Task: estimate the PBEsol result for NiNaO2 (Cmcm) (NM calculation).
Answer: lattice constant a 2.820 Å, lattice constant c 10.37 Å, density 4.776 g/cm³ and mean distance to the nearest neighbour 1.999 Å
As measured, NiNaO2 (monoclinic low-temperature form, C2/m) has a density of 4.72 g/cm³.

Q: What does PET-OMAD-S (machine-learned potential) give for LiNaSe2 (P63/mmc)?
A: The volume is 21.6 Å³ per atom.

Task: estimate the PBEsol result for c-ZrO2.
Answer: mean electron mass 0.76 electron masses

Q: What does r2SCAN give for CuNaH2S2 (Pccm)?
A: The lattice constant a is 4.683 Å, the lattice constant b is 6.547 Å, the lattice constant c is 6.379 Å, the density is 2.593 g/cm³, the mean distance to the nearest neighbour is 1.760 Å and the shortest distance from S to its first shell of neighbours is 1.353 Å.

Task: estimate the LDA result for PtAu (Pm-3m).
Answer: bulk modulus 243 GPa

Q: What does MACE-MPA-0 (machine-learned potential) give for NiPdCoFe (Pmmm)?
A: The energy of formation is -0.01 eV per atom.

Task: estimate the revPBE+D3(BJ) result for Zn2CdS3 (P3m1) (under uniaxial strain of -3.6% in the [1-100] direction).
Answer: calculated smallest direct gap 1.415 eV

Q: What does PBEsol give for VTaTiSi6 (P2) (-2% equibiaxial strain in (001))?
A: The volume is 13.1 Å³ per atom.

Q: What does PBE give for stannite-type SnZnCu2S4 (under uniaxial strain of -1% in the [001] direction)?
A: The lattice constant a is 5.488 Å, the lattice constant c is 10.86 Å, the density is 4.461 g/cm³, the mean distance to the nearest neighbour is 2.344 Å, the shortest distance from Zn to its first shell of neighbours is 2.373 Å and the longest distance from Zn to its first shell of neighbours is 2.373 Å.
Experimentally, unstrained SnZnCu2S4 (I-42m) has a = 5.433, c = 10.837 Å (powder X-ray diffraction). Experimentally, unstrained SnZnCu2S4 (kesterite, I-42m) has a density of 4.54 g/cm³ (powder, measured density, not X-ray, direct density measurement).

Q: What does PBE give for ZnSnPAs (Pmm2) (+1% uniaxial strain along [010], other dimensions held)?
A: The lowest optical phonon at the zone centre (negative if imaginary) is 66.75 cm⁻¹.

Q: What does PBE give for Al3YLa2O9 (P4/mmm)?
A: The mean electron mass is 0.56 electron masses.

Q: What does GFN1-xTB (tight binding) give for ZrSi3C4 (P3m1)?
A: The mean electron mass is 3.22 electron masses.

Q: What does rev-vdW-DF2 give for NbReS4 (P-6m2) (at 6 GPa)?
A: The volume is 16.7 Å³ per atom.

Q: What does LAK give for NdCd (Pm-3m)?
A: The volume is 33.0 Å³ per atom.

Q: What does rev-vdW-DF2 give for Re2TiTa (P2/m) (remark: doubtful: it includes the strain energy of another functional's geometry)?
A: The energy of formation is -0.29 eV per atom.

Q: What does PBEsol give for Zn3CdS2Se2 (R3m) (+2.4% equibiaxial strain in (11-20))?
A: The energy relative to the unstrained cell is 9.304 meV/atom and the mean in-plane stress, positive in tension is 2.777 GPa.

Task: estimate the PBE result for AuNa2 (I4/mcm).
Answer: energy of formation -0.29 eV per atom

Q: What does PBE give for AlHf4C3 (P63/mmc)?
A: The density is 10.95 g/cm³, the mean distance to the nearest neighbour is 2.358 Å, the lattice constant a is 3.298 Å, the lattice constant c is 25.00 Å and the mean distance from the Hf site to its first shell of neighbours is 2.308 Å.

Q: What does PET-OMAD-S+D3(BJ) (machine-learned potential) give for Al4P3As (R3m) (+0.5% uniaxial strain along [11-20])?
A: The energy relative to the unstrained cell is 0.154 meV/atom and the uniaxial stress, positive in tension is 0.513 GPa.

Q: What does r2SCAN give for SnCu6Sb (Pmm2) (remark: doubtful: it includes the strain energy of another functional's geometry)?
A: The energy of formation is 0.06 eV per atom.

Q: What does PBE give for Mo2AlC MAX phase (P63/mmc)?
A: The density of states within about 0.2 eV of the Fermi level is 0.512 states/eV per atom.

Task: estimate the HSE06@PBE result for GaInO3 (R32) ((0001) biaxial strain, ε∥ = +2.4%, ε⊥ = 0).
Answer: calculated band gap 2.43 eV
In experiments on unstrained GaInO3 (β-Ga2O3 type, C2/m), the band gap is 3.3 eV (approximate).

Q: What does PBEsol give for Ge2STe (Pm) (strained +1.5% in shear between [001] and [010])?
A: The calculated band gap is 0.00 eV.

Task: estimate the PBE result for WTiCN (P3m1) (under uniaxial strain of -3% in the [0001] direction).
Answer: net moment 0.16 μB per atom